Calculated properties

* Mg2RhPb [F-43m, #216]: r2SCAN meta-GGA net magnetic moment 0.00 μB per atom
* Li4BaTe3 [P4/mmm, #123]: r2SCAN meta-GGA formation energy -1.40 eV per atom
* K2NiF4-type Rb2ZnF4: r2SCAN+rVV10 density 4.54 g/cm³, energy above competing phases -10 meV/atom, cohesive energy 3.89 eV/atom
* Cs18Cu7O8Te5 [P1, #1]: HSE06 hybrid DFT band gap by HSE06 1.00 eV
* Rb2SiI6 [P63mc]: HSE06 hybrid DFT theoretical least direct gap 1.07 eV
* CoRuSbO6 [P42nm, #102]: r2SCAN+U volume 10.9 Å³ per atom
* PmHO [R-3m, #166]: r2SCAN meta-GGA volume 14.2 Å³ per atom
* CaCoTc2O6 [R3, #146], start: r²SCAN: spin-polarised G₀W₀@r2SCAN (with PBE+U's spin-orbit coupling added) band gap by G0W0 from r2SCAN with spin-orbit coupling 1.73 eV, splitting of the conduction edge between the spins by G0W0 from r2SCAN with spin-orbit coupling 0.30 eV, margin from the conduction edge up to the lowest empty d level by G0W0 from r2SCAN with spin-orbit coupling 0.00 eV
* CsLiRu2O6 [P-31m]: r2SCAN+rVV10 largest atomic moment 1.45 μB, magnetisation 0.00 T, lead of parallel spins over the best other order -169 meV per magnetic atom
* PdHg [Pm-3m]: r2SCAN meta-GGA density 14.54 g/cm³, energy above competing phases 16 meV/atom, cohesive energy 2.49 eV/atom, states at Fermi level 0.36 per eV per atom [experiment: PdHg (potarite, P4/mmm): density = 15.03 g/cm³ (calculated from X-ray cell)]
* Ba3Al5 [R-3m]: r2SCAN meta-GGA density 3.90 g/cm³, energy above competing phases 19 meV/atom, cohesive energy 3.29 eV/atom, states at Fermi level 0.34 per eV per atom
* Se4S5 [C2, #5]: r2SCAN+rVV10 density 3.42 g/cm³, energy above competing phases 41 meV/atom, cohesive energy 2.87 eV/atom
* W3Te2Br2 [P-1]: r2SCAN+D4 density 8.99 g/cm³, energy above competing phases 115 meV/atom
* BOI [Pmn21, #31]: GGA-PBE formation energy -1.33 eV per atom
* NaTaO2 [R3m, #160]: r2SCAN meta-GGA theoretical band gap 1.84 eV
* BaCrRuH6 [Cc, #9]: r2SCAN meta-GGA formation energy -0.32 eV per atom
* RbLu2Br7 [P21/m, #11]: GGA-PBE density 4.06 g/cm³, energy above competing phases 15 meV/atom, cohesive energy 3.70 eV/atom
* AuTeBr8 [P-1, #2]: HSE06 hybrid DFT theoretical band gap 1.87 eV
* CoWI5 [Ama2, #40]: r2SCAN+U+rVV10 largest atomic moment 2.57 μB, magnetisation 0.00 T, lead of parallel spins over the best other order -109 meV per magnetic atom
* Mn6FeIr3 [Cmmm]: r2SCAN meta-GGA density 11.82 g/cm³, energy above competing phases 47 meV/atom, cohesive energy 4.86 eV/atom, states at Fermi level 0.61 per eV per atom
* Mg4(SO2)(SO4)4 [P21/m, #11]: r2SCAN+rVV10 net magnetic moment 0.00 μB per atom
* NO2 [P21/m, #11]: r2SCAN+D4 density 1.99 g/cm³, energy above competing phases 99 meV/atom [experiment: NO2 (solid, Im-3): density = 1.979 g/cm³ (78 K)]
* Cr5O12 [Pbcn, #60], element: Li: r2SCAN+U mean voltage of filling it with Li 3.07 V, capacity on filling it with Li 15 mAh/g
* TiSiO4 [I41/amd]: r2SCAN meta-GGA net magnetic moment 0.00 μB per atom
* orthorhombic LaVO3: GGA-PBE net magnetic moment 0.00 μB per atom
* Y3Ni2CuAl3 [P-62m]: r2SCAN meta-GGA formation energy -0.54 eV per atom
* H4SeO3I2 [P1, #1]: r2SCAN+D4 volume 18.7 Å³ per atom
* Sm3Tl5 [Cmcm, #63]: GGA-PBEsol (remark: 4f moments left out) net magnetic moment 0.00 μB per atom
* OsVF8 [P-1, #2]: r2SCAN+U formation energy -2.39 eV per atom
* In2Si2O7 [C2/m]: GGA-PBE volume 12.4 Å³ per atom [experiment: volume = 11.89 Å³/atom (300 K, diffraction)]
* Lu2TaO4(AsO4) [P2/c, #13]: r2SCAN meta-GGA volume 11.7 Å³ per atom
* BaAg2S2 [P-3m1]: r2SCAN+rVV10 density 5.86 g/cm³, energy above competing phases 10 meV/atom, cohesive energy 4.00 eV/atom